Computed values

rVV10+SOC predicts that Hf3 Ir6 Lu1 Y2 (Immm, No. 71) has a mean atomic volume of 19.0 Å3/atom.
LDA gives LuAsO3 (R3m) a mean atomic volume of 15.7 Å3/atom.
In experiments on unstrained CsPbBr3 (Pnma), the volume is 39.66 Å³/atom (293 K, diffraction). r2SCAN gives β-CsPbBr3 (-3% uniaxial strain along [100]) a mean atomic volume of 40.4 Å3/atom.
SevenNet-0 (machine-learned potential) predicts that Ir3 Ru1 Te8 (R-3, No. 148) has a mean atomic volume of 23.1 Å3/atom.
PET-OMat-S (machine-learned potential) predicts that Co1 La6 Sn2 (P-62m, No. 189) has a mean atomic volume of 30.8 Å3/atom.
r2SCAN predicts that Au5 Ni1 Sb1 (P4/mmm, No. 123) has a mean atomic volume of 18.7 Å3/atom.
r2SCAN+rVV10 gives Ag1 Sb2 Te4 (P3m1, No. 156) a mean atomic volume of 31.5 Å3/atom.
In experiments on unstrained C16H11ClO (P1), the volume is 10.22 Å³/atom (100 K, diffraction). rVV10 gives C16H11ClO (P1, No. 1) (-0.5% biaxial strain in the (001) plane) a mean atomic volume of 9.8 Å3/atom.
When unstrained BaAl2O4 (P6322) is measured, the volume is 14.88 Å³/atom (diffraction). PBEsol predicts that BaAl2O4 (P6322) (-2.4% biaxial strain in the (0001) plane) has a mean atomic volume of 14.3 Å3/atom.
As measured, unstrained MoB2 (P6/mmm) has a volume of 8.14 Å³/atom (diffraction). HSE06 gives α-MoB2 (P6/mmm) (+1.5% biaxial strain in the (11-20) plane) a mean atomic volume of 8.8 Å3/atom.
In experiments on ZnSe (F-43m), the volume is 22.76 Å³/atom (diffraction). LDA predicts that rock-salt ZnSe has a mean atomic volume of 18.3 Å3/atom.
PET-MAD-S 1.6 (machine-learned potential) predicts that Ag2 Ba3 Sb4 (C2/m, No. 12) has a mean atomic volume of 33.4 Å3/atom.
In the lab, C7H9NO2S (P1) shows a volume of 10.14 Å³/atom (295 K, diffraction). HSE06+D3 gives C7H9NO2S (P1, No. 1) a mean atomic volume of 9.6 Å3/atom.
r2SCAN gives Cr1 Pd6 Ru1 (P4/mmm, No. 123) (remark: doubtful) a mean atomic volume of 14.8 Å3/atom.
PBEsol gives Co3 Ir1 Ni1 (Imm2, No. 44) (+1% biaxial strain in the (010) plane) a mean atomic volume of 11.3 Å3/atom.
PET-OMat-S (machine-learned potential) gives Ni5 V1 (C2/m, No. 12) a mean atomic volume of 11.0 Å3/atom.
PBEsol predicts that Co6 Ga6 Mn1 (Immm, No. 71) has a mean atomic volume of 12.8 Å3/atom.
r2SCAN predicts that Bi4 P1 Sc5 (Immm, No. 71) has a mean atomic volume of 25.4 Å3/atom.
HSE06 predicts that Mo1 Nb3 Ta2 W6 (Immm, No. 71) (at 1.5 GPa) has a mean atomic volume of 16.4 Å3/atom.
PET-OMat-S (machine-learned potential) predicts that As3 B2 In1 (P63mc, No. 186) has a mean atomic volume of 18.7 Å3/atom.
PET-OMat-S (machine-learned potential) gives Cs2MnF5 (P4/mmm) (+0.5% biaxial strain in the (001) plane) (remark: not the ground state) a mean atomic volume of 23.1 Å3/atom.
MACE-MPA-0 (machine-learned potential) predicts that Al3 B1 N6 Sc2 (R3, No. 146) (+2% biaxial strain in the (0001) plane) has a mean atomic volume of 11.0 Å3/atom.
r2SCAN predicts that Cd2 Li1 Mg1 Sc8 Zn4 (P2/m, No. 10) has a mean atomic volume of 20.2 Å3/atom.
HSE03 gives Co1 Ru7 (Fm-3m, No. 225) a mean atomic volume of 12.9 Å3/atom.